Computed values

Formula  Symmetry  experiment  Functional  Remark  Result
magnesium aluminate spinel  Fd-3m  electronic permittivity 2.77 (300 K, infrared reflectance), refractive index 1.717 (spinel, at 589 nm, natural)  r²SCAN+D3(BJ)  -  average ε∞ 2.897; n∞ (orientational average) 1.702; double refraction (ne − no) 0.000
rhombohedral TlPF₆ (thallium hexafluorophosphate)  R-3  -  LDA  -  average ε∞ 2.333; n∞ (orientational average) 1.528; double refraction (ne − no) 0.031
rhombohedral Na₂Li₂CaP₂  R-3m  -  SG4  doubtful  average ε∞ 8.034; n∞ (orientational average) 2.834
SrAgPO4  Cmcm  -  GGA-PBEsol  -  average ε∞ 3.506; n∞ (orientational average) 1.872
trigonal ZrSn₃S₇Se  P3m1  -  AK13  -  average ε∞ 6.260; n∞ (orientational average) 2.502
rhombohedral Cs₃NbSe₃Te  R3m  -  r²SCAN  -  average ε∞ 3.984; n∞ (orientational average) 1.996; double refraction (ne − no) 0.029
rhombohedral InGaAl₃P₅  R3m  -  GGA-PBEsol  doubtful  average ε∞ 9.236; κl,avg (300 K) 29.50 W/m·K; κL perpendicular to c at room temperature 37.60 W/m·K; c-axis component of the lattice thermal conductivity tensor at room temperature 13.30 W/m·K; mean phonon thermal conductivity κph at room temperature, excluding phonon-isotope scattering 29.91 W/m·K; n∞ (orientational average) 3.039
orthorhombic CaS₃ (calcium trisulfide)  Aea2  -  GGA-PBEsol  doubtful  average ε∞ 6.907; n∞ (orientational average) 2.628